Simulation summary

r2SCAN gives tetragonal Rb2Hg3PbBi4 [P4mm, tetragonal] a volume of 35.7 Å³ per atom.

r2SCAN gives orthorhombic ThGe [Cmcm, orthorhombic] a density of 9.70 g/cm³, a cohesive energy of 5.71 eV/atom and a states at Fermi level of 0.395 per eV per atom. In experiments on ThGe (Fm-3m), the density is 9.17 g/cm³ (theoretical).

r2SCAN+rVV10 gives orthorhombic BaAg2SiSe4 [I222, orthorhombic] a density of 5.61 g/cm³, an energy above competing phases of -13 meV/atom and a cohesive energy of 3.94 eV/atom. As measured, BaAg2SiSe4 (tetragonal, I-42m) has a density of 5.631 g/cm³ (calculated from X-ray cell).

r2SCAN+rVV10 predicts that monoclinic SbI3 [C2/m, monoclinic] has a computed band gap of 1.88 eV. In experiments on SbI3 (R-3), the band gap is 2.1 eV (single crystal, 295 K, optical absorption).

r2SCAN predicts that hexagonal SrHgCd [P63/mmc, hexagonal] has a shear modulus of 16 GPa and a Young's modulus of 43 GPa.

r2SCAN gives CaSbS2I [C2/m] an electron effective mass of 0.48 electron masses.

r2SCAN gives double perovskite Sr2MgMoO6 [I4/m, tetragonal] a hole mass in the heaviest direction of 3.16 mₑ, a holes' distance to the next band at their edge of 0.27 eV, an electrons' least distance to the next band, among the states near their edge of 0.56 eV, a holes' least distance to the next band, among the states near their edge of 0.00 eV, a distance from the electrons' edge to the other spin's of 0.00 eV and a distance from the holes' edge to the other spin's of 0.00 eV.

r2SCAN gives tetragonal BaIr2BP [I4mm, tetragonal] a volume of 18.7 Å³ per atom.